{"formula": "InPS4", "sg": "#82", "case": "under biaxial strain of +2% in the (001) plane", "xc": "PBE", "remark": "without LO-TO splitting", "highest-frequency Γ mode without LO–TO splitting [cm-1]": 524}
{"formula": "TiSiO4", "sg": "#216", "xc": "PBEsol", "electron effective mass [m_0]": 3.72}
{"formula": "W5GeSi9", "sg": "Fmm2", "case": "-3% biaxial strain in the (001) plane, other dimensions held", "xc": "PBE", "near-Fermi-level density of states (DOS, window half-width ≈ 0.4 eV) [states/eV per atom]": 0.147, "ΔE vs. the undeformed cell [meV atom⁻¹]": 44.67, "mean biaxial stress (tension positive) [GPa]": -18.22}
{"formula": "ZrGeO4", "sg": "#65", "xc": "r2SCAN", "hole effective mass (harmonic mean over directions) [m_0]": 1.719}
{"formula": "SrAl2HfO6", "sg": "P4/mmm", "xc": "RPBE", "computed band-gap energy [eV]": 2.22}
{"formula": "MnZrSi2", "sg": "#31", "xc": "PET-OMat-S (machine-learned potential)", "remark": "without LO-TO splitting", "highest-frequency Γ mode without LO–TO splitting [cm-1]": 415}
{"formula": "Bi2Cs3Br9", "sg": "#164", "xc": "HSE06@PBE", "computed direct gap Eg,dir [eV]": 3.133, "lab value": "optical gap 2.84 eV (spectroscopic ellipsometry)"}
{"formula": "ZnNi3", "sg": "#221", "xc": "r2SCAN+rVV10", "near-Fermi-level density of states (DOS, window half-width ≈ 0.2 eV) [states/eV per atom]": 0.695, "spin polarisation of the electronic states near the Fermi level [%]": -57.72, "largest single-site spin moment (m_max) [μ_B]": 0.515}
{"formula": "orthorhombic VCrO4", "sg": "#63", "xc": "PBE", "largest single-site spin moment (m_max) [μ_B]": 2.720, "lab value": "ordered moment 2.1 μB (VCrO4 type, for Cr, neutron diffraction)"}
{"formula": "ordered Sn0.75Si0.25O2", "sg": "#148", "case": "under uniaxial strain of +3% in the [11-20] direction", "xc": "vdW-DF-cx", "electron effective mass [m_0]": 0.12}
{"formula": "CaBa3P2O", "sg": "#123", "xc": "PBEsol", "cell volume per atom [Å3/atom]": 32.5}
{"formula": "WP", "sg": "#216", "xc": "PBEsol", "cell volume per atom [Å3/atom]": 19.4, "lab value": "WP (Pnma): volume 14.39 Å³/atom (diffraction)"}
{"formula": "In4GaP3As2", "sg": "R3m", "case": "-2.4% biaxial strain in the (0001) plane", "xc": "PBEsol", "unit-cell edge length a [Å]": 4.055, "c-axis length [Å]": 51.78, "volumetric mass density [g cm⁻³]": 5.213, "mean nearest-neighbour (NN) spacing [Å]": 2.500, "smallest first-neighbour distance of arsenic [Å]": 2.442, "maximum first-shell bond length around arsenic [Å]": 2.615}
{"formula": "MoW2", "sg": "#139", "xc": "PBEsol", "near-Fermi-level density of states (DOS, window half-width ≈ 0.2 eV) [states/eV per atom]": 0.514, "average Fermi velocity [10⁵ m/s]": 7.342}
{"formula": "Al2InSc3N6", "sg": "#5", "case": "under uniaxial strain of -1% in the [001] direction", "xc": "r2SCAN", "hole effective mass (harmonic mean over directions) [m_0]": 0.559, "ΔE vs. the undeformed cell [meV atom⁻¹]": 1.341, "uniaxial stress σ (positive in tension) [GPa]": -3.930}
{"formula": "Mo3NbS8", "sg": "#44", "case": "under biaxial strain of +0.5% in the (001) plane", "xc": "r2SCAN+rVV10", "computed band-gap energy [eV]": 0.00}